{"compound": "MnFe4Te4", "space_group": "C2", "method": "r²SCAN", "maximum local magnetic moment [Bohr magnetons]": 3.26, "μ0M [T]": 0.00, "magnitude of the spin polarisation P at the Fermi energy [%]": 0.00, "lowest energy among non-FM spin configurations, referenced to FM [meV per magnetic atom]": -37.5}
{"compound": "Li2BeSiSe4(100) surface", "space_group": "I-4", "method": "r²SCAN", "surface energy [J/m2]": 0.5}
{"compound": "BaMo3O10", "space_group": "P21/c", "method": "r²SCAN", "magnetic moment per atom [Bohr magnetons per atom]": 0.0}
{"compound": "PdSn2", "space_group": "Cmce", "method": "r²SCAN", "heat of formation [eV per atom]": -0.3, "experiment": "PdSn2 (I41/acd): formation enthalpy = -150 kJ/mol (at 300 K, by direct drop calorimetry)"}
{"compound": "Cs2Sn2S3", "space_group": "C2/c", "method": "r²SCAN+rVV10", "magnetic moment per atom [Bohr magnetons per atom]": 0.0}
{"compound": "Ni2Cu2Zn3Ge", "space_group": "P4/mmm", "system": "(110) surface", "method": "the study of adsorption in HSE06+D4 (starting from r²SCAN+rVV10's structures)", "energy of adsorption of hydrogen from D4-corrected HSE06 [eV]": -0.49}
{"compound": "ordered BeTe0.25S0.75", "space_group": "Pmn21", "method": "HSE", "calculated band gap [eV]": 3.8}
{"compound": "BaLuCuS3", "space_group": "Cmcm", "method": "HSE", "calculated direct gap Eg^dir [eV]": 2.32, "calculated SOC-corrected band gap [eV]": 2.06}
{"compound": "Ti6O2N", "space_group": "P-31m", "method": "r²SCAN", "shear modulus [GPa]": 102, "modulus of elasticity [GPa]": 263}
{"compound": "Ti4N5(3-10) surface", "space_group": "P-1", "method": "r²SCAN", "electron work function [eV]": 3.8}
{"compound": "Ca4Ni3O10", "space_group": "C2/m", "method": "r²SCAN", "D_calc [g/cm3]": 4.06, "formation energy ΔEcp relative to the most competing phases [meV/atom]": 170, "cohesive energy (E_coh) [eV per atom]": 4.89}
{"compound": "Ag4Co3ReTe16", "space_group": "P-1", "method": "r²SCAN+rVV10", "heat of formation [eV per atom]": -0.1}
{"compound": "SiTe2", "space_group": "I-4", "system": "B on Si's site", "method": "derived from HSE06, and from the study of a defect (r²SCAN, against HSE06's band edges, with one trapped carrier's self-interaction removed)", "ΔE between dopant acceptor level EA and nearest band edge [eV]": 0.83}
{"compound": "Cu5Ga3Te6I2", "space_group": "I-43m", "method": "r²SCAN+rVV10", "mean atomic volume [A^3/atom]": 27}
{"compound": "Ba2SbBr", "space_group": "R-3m", "method": "HSE", "calculated direct gap Eg^dir [eV]": 1.65}
{"compound": "Tl3Y5O12", "space_group": "R-3", "system": "gap: HSE06, wavelength: 589, thickness: 500", "method": "an independent-particle absorption spectrum (r²SCAN, shifted to HSE06's gap)", "calculated offset of the absorption edge above Eg [eV]": 0.39, "refractive index at a wavelength of 589 nm": 2.14, "birefringence at a wavelength of 589 nm": 0.032}
{"compound": "Ba3PtZrSe2S4", "space_group": "P21/c", "method": "r²SCAN", "heat of formation [eV per atom]": -1.9}
{"compound": "Mn15FeV4N20", "space_group": "P4/m", "system": "neutral N vacancy, N-rich", "method": "r²SCAN", "energy of formation [eV]": 0.7}
{"compound": "Bi14SnTcAs8S12", "space_group": "P3m1", "method": "r²SCAN+rVV10", "exfoliation energy (E_exf) [meV/Å^2]": 18.5}
{"compound": "V48Ga15BC15N", "space_group": "P1", "method": "r²SCAN", "bulk modulus B [GPa]": 200}
{"compound": "CaCu16In8B7Se31Br", "space_group": "P1", "method": "r²SCANh", "heat of formation [eV per atom]": -0.4}
{"compound": "ZrPdAgAu(010) surface", "space_group": "Pmn21", "method": "r²SCAN", "surface energy [J/m2]": 1.4}
{"compound": "BeGeAs2(100) surface", "space_group": "Pna21", "method": "r²SCAN", "surface energy [J/m2]": 0.8}
{"compound": "LaTeBr", "space_group": "Pnma", "method": "r²SCAN+rVV10", "bulk modulus B [GPa]": 34}